Calculated properties

[GW (G0W0 from PBEsol)] marcasite FeS2 (Pnnm) (remark: doubtful: the step to a band edge, which was taken from another method's bands, may not hold here): theoretical direct gap E_g,dir = 1.098 eV
[HSE06@PBE] germanium(II) selenide (GeSe), two-dimensional structure: theoretical direct gap E_g,dir = 1.558 eV
[DFT-PBEsol] LuAlSe3 (C2/m): theoretical direct gap E_g,dir = 1.376 eV
[HSE06@PBE] SnGeSiN4 (Pm), (100)-plane biaxial strain: -2.4%: theoretical direct gap E_g,dir = 3.025 eV
[HSE06@PBE] InGa2N3 (Cm), (001)-plane biaxial strain: -3%: theoretical direct gap E_g,dir = 1.920 eV
[DFT-HSE06] CuPt-type In0.5Ga0.5P: theoretical direct gap E_g,dir = 1.320 eV; vs measured: band gap = 1.8 eV (CuPt-ordered, 298 K, approximate, spontaneously ordered sample)
[HSEsol] SnSi2O6 (C222): theoretical direct gap E_g,dir = 5.066 eV
[DFT (LDA)] alpha-V2O5 (Pmmn) (remark: doubtful: it relaxed to a cell whose proportions differ from the given one's by over 8%): theoretical direct gap E_g,dir = 1.805 eV; vs measured: smallest direct gap = 2.3 eV (powder, diffuse reflectance)
[DFT-PBEsol] YScSi2O7 (C2): theoretical direct gap E_g,dir = 4.912 eV
[PBE+D3(BJ)] PbFCl-type calcium hydride bromide, +2% (001) biaxial strain, out-of-plane dimension fixed: theoretical direct gap E_g,dir = 3.851 eV
[PBE0@PBE] GaB5N4P2 (Amm2): theoretical direct gap E_g,dir = 1.924 eV
[r2SCAN+rVV10] YAH (yttrium monoaluminate): theoretical direct gap E_g,dir = 4.483 eV
[HSE06@PBE] matlockite-type BaFI (P4/nmm): theoretical direct gap E_g,dir = 4.809 eV
[DFT-r2SCAN] ZrCoBi (F-43m): theoretical direct gap E_g,dir = 1.871 eV
[DFT-r2SCAN] InGaAl2Se6 (Cm), (001)-plane biaxial strain: +2.4%: theoretical direct gap E_g,dir = 1.772 eV
[HSE06@PBE] W2MoO9 (Cmmm), -2.25% (001) biaxial strain, out-of-plane dimension fixed: theoretical direct gap E_g,dir = 2.733 eV